{"compound": "ordered Si₀.₅Ge₀.₅", "space_group": "P3m1, trigonal", "method": "GGA-PBEsol", "remark": "without LO-TO splitting", "highest-frequency Γ mode without LO–TO splitting [cm-1]": 464, "measured": "Si0.5Ge0.5 (diamond-type random alloy, Fd-3m): highest zone-centre phonon 490 cm⁻¹ (film, 300 K, Raman scattering)"}